Computed values

intermetallic CoAl$_{3}$ in P4/mmm by EAM (force field) => Hill shear modulus 37.84 GPa, Hill-averaged Young's modulus 99.15 GPa, elastic modulus C$_{11}$ 152.0 GPa, elastic modulus C$_{12}$ 53.91 GPa, elastic modulus C$_{13}$ 69.55 GPa, elastic modulus C$_{33}$ 101.9 GPa
O$_{9}$PbSi$_{4}$ in C2 by r²SCAN (remark: without LO-TO splitting) => highest-frequency Γ mode without LO–TO splitting 1065 1/cm
Mg3AlN3 in P4/mmm by r²SCAN => calculated density 2.844 g cm⁻³, mean distance to the closest neighbouring atom 1.939 angstrom, a 3.115 angstrom, unit-cell edge length c 8.537 angstrom, ⟨d⟩ from the Al site to its 2 NNs 1.748 angstrom [observed: Mg3AlN3 (hexagonal): density = 2.8 g/cm³]
intermetallic TiTa$_{4}$ in R$\bar{3}$m, (0001) biaxial strain, ε$_{∥}$ = -3.6%, ε$_{⊥}$ = 0 by EAM (force field) => ΔE vs. the undeformed cell 63.09 meV/atom, mean in-plane stress σ$_{∥}$ (positive = tensile) -17.14 GPa
half-Heusler AuBiCa by GGA-PBEsol => volume 26.8 Å3/atom [observed: volume = 26.80 Å³/atom (diffraction)]
magnesium gold fluoride MgAu$_{2}$F$_{8}$ in C2/m, (001) plane strained biaxially by -3% by r2SCAN+D3(BJ) => ΔE vs. the undeformed cell 12.22 meV/atom, mean in-plane stress σ$_{∥}$ (positive = tensile) -5.147 GPa
intermetallic Ti$_{2}$PtAl$_{3}$ in R$\bar{3}$m by HSE (remark: doubtful: a missing or small moment may come from starting with too little spin, or none; without LO-TO splitting) => highest-frequency Γ mode without LO–TO splitting 544 1/cm
lanthanum oxide LaO in Fm$\bar{3}$m by HSE (remark: doubtful) => electronic density of states near the Fermi level (within about 0.4 eV) 0.314 states/eV per atom
ordered Mg$_{0.5}$Zn$_{0.5}$Se in R$\bar{3}$m by GGA-PBEsol (remark: doubtful) => static k value 35.1
Ni6Cu2C in Fm-3m by MS-PBEl => formation energy per atom 0.09 eV/atom
hafnium cobalt nickel silicide HfCoNiSi$_{3}$ in R3m, (0001) plane strained biaxially by +1% by GGA-PBEsol => electronic density of states near the Fermi level (within about 0.2 eV) 0.364 states/eV per atom, ΔE vs. the undeformed cell 2.319 meV/atom, mean in-plane stress σ$_{∥}$ (positive = tensile) 2.617 GPa
intermetallic MgLaZnIn$_{2}$ in I4mm by GGA-PBEsol => formation energy per atom -0.35 eV/atom